First-principles data

Compound	Space group	Method	Result	expt.
YScO3 (yttrium scandate)	R32, rhombohedral	r2SCAN	calculated energy gap 4.94 eV	YScO3 (amorphous): band gap 6.0 eV (film)
H6MgRuY	F-43m, cubic	r2SCAN	volume 9.0 Å³/atom	-
CrVO4-type iron phosphate	-	r²SCAN+U	largest local moment 3.98 Bohr magnetons; μ0M 0.00 T; magnetic energy difference ΔE = E_other − EFM (lowest-energy other order) -23 meV per magnetic atom	FePO4 (Pnma): ordered moment 4.15 μB (for Fe, at 2 K, by neutron diffraction, on a powder)
LiMg2Mn3O8	Cm	r²SCAN+U	ΔEf -2.34 eV per atom	-